Q: What does HSE06+D3(BJ) give for the neutral tellurium vacancy in TeSe2 [C2] (24-atom cell)?
A: The computed widest DOS gap near the Fermi level E_F is 0.780 eV and the computed HOMO-LUMO energy gap ΔE_HL is 0.000 eV.

Q: What does HSE06 hybrid DFT give for Rb4I4Cl23F [Cm] (remark: doubtful: the cell may not be fully relaxed)?
A: The computed widest DOS gap near the Fermi level E_F is 2.499 eV and the computed HOMO-LUMO energy gap ΔE_HL is 2.499 eV.

Q: What does r2SCAN meta-GGA give for phosphorus-site antimony (next to 4 In) in In3Ga4P4As3 [R3m] (1 in 12)?
A: The computed widest DOS gap near the Fermi level E_F is 0.379 eV and the computed HOMO-LUMO energy gap ΔE_HL is 0.379 eV.

Task: estimate the RS-DDH result for neutral antisite aluminum on the gallium sublattice (site 5 of 6) in Ga6AlBAs8 [Pm] (64-atom cell).
Answer: computed widest DOS gap near the Fermi level E_F 0.920 eV and computed HOMO-LUMO energy gap ΔE_HL 0.920 eV

Q: What does HSE06 hybrid DFT give for silver-site lead in RbKAg2Te2 [P-3m1] (1 in 8)?
A: The computed widest DOS gap near the Fermi level E_F is 0.500 eV, the computed HOMO-LUMO energy gap ΔE_HL is 0.500 eV, the cell spin magnetic moment is 1 Bohr magnetons and the largest single-site spin moment (m_max) is 0.350 Bohr magnetons.

Task: estimate the r2SCAN meta-GGA result for chalcopyrite AgGaS2 [I-42d].
Answer: computed widest DOS gap near the Fermi level E_F 1.569 eV and computed HOMO-LUMO energy gap ΔE_HL 1.569 eV
In the lab, it shows a band gap of 2.73 eV (direct).

Task: estimate the DFT (PBEsol) result for In2Ga2AlN5 [I-4m2].
Answer: computed widest DOS gap near the Fermi level E_F 0.833 eV and computed HOMO-LUMO energy gap ΔE_HL 0.833 eV

Q: What does HSE06 hybrid DFT give for germanium-site gallium in Li2MgGeS4 [I-4] (1 in 5)?
A: The computed widest DOS gap near the Fermi level E_F is 3.936 eV and the computed HOMO-LUMO energy gap ΔE_HL is 0.000 eV.

Task: estimate the HSE06 hybrid DFT result for alpha-NiMoO4 [C2/m].
Answer: computed widest DOS gap near the Fermi level E_F 4.181 eV, computed HOMO-LUMO energy gap ΔE_HL 4.181 eV and largest single-site spin moment (m_max) 1.744 Bohr magnetons
Experiment gives NiMoO4 (C2/m) a band gap of 2.2 eV and an ordered moment of 1.45 μB (for Ni, 1.5 K, neutron powder diffraction).

Task: estimate the DD-RSH-CAM result for Ga3NP2 [Imm2].
Answer: computed widest DOS gap near the Fermi level E_F 1.131 eV and computed HOMO-LUMO energy gap ΔE_HL 1.131 eV

Q: What does GW (G0W0@HSE06) give for germanium-site carbon in wurtzite-stannite Cu2ZnGeS4 (1 in 4)?
A: The computed widest DOS gap near the Fermi level E_F is 1.929 eV and the computed HOMO-LUMO energy gap ΔE_HL is 1.929 eV.
In experiments on undoped Cu2ZnGeS4 (wurtz-stannite, Pmn21), the band gap is 2.25 eV (direct).

Task: estimate the r²SCAN+D3(BJ)-ATM result for In3Ga2Al3P8 [Pm].
Answer: computed widest DOS gap near the Fermi level E_F 1.578 eV and computed HOMO-LUMO energy gap ΔE_HL 1.578 eV

Task: estimate the HSE06 hybrid DFT result for Na4Tl12TeBr15 [Imm2].
Answer: computed widest DOS gap near the Fermi level E_F 1.861 eV and computed HOMO-LUMO energy gap ΔE_HL 0.000 eV

Q: What does HSE06 hybrid DFT give for a neutral Ti vacancy in tetragonal BaTiO3 [P4mm] (40-atom cell)?
A: The computed widest DOS gap near the Fermi level E_F is 2.356 eV, the computed HOMO-LUMO energy gap ΔE_HL is 0.000 eV, the cell spin magnetic moment is 4 Bohr magnetons and the largest single-site spin moment (m_max) is 0.571 Bohr magnetons.
In experiments on BaTiO3 (P4mm), the band gap is 3.2 eV (undoped).

Task: estimate the HSE06 hybrid DFT result for the neutral titanium vacancy (6-fold site) in HfTi2VO8 [Cm] (36-atom cell).
Answer: computed widest DOS gap near the Fermi level E_F 2.609 eV, computed HOMO-LUMO energy gap ΔE_HL 2.609 eV, cell spin magnetic moment 1 Bohr magnetons and largest single-site spin moment (m_max) 0.810 Bohr magnetons

Q: What does vdW-DF2 give for the neutral chromium vacancy in a sheet of Cu2CrS4 (28-atom cell)?
A: The computed widest DOS gap near the Fermi level E_F is 0.265 eV and the computed HOMO-LUMO energy gap ΔE_HL is 0.113 eV.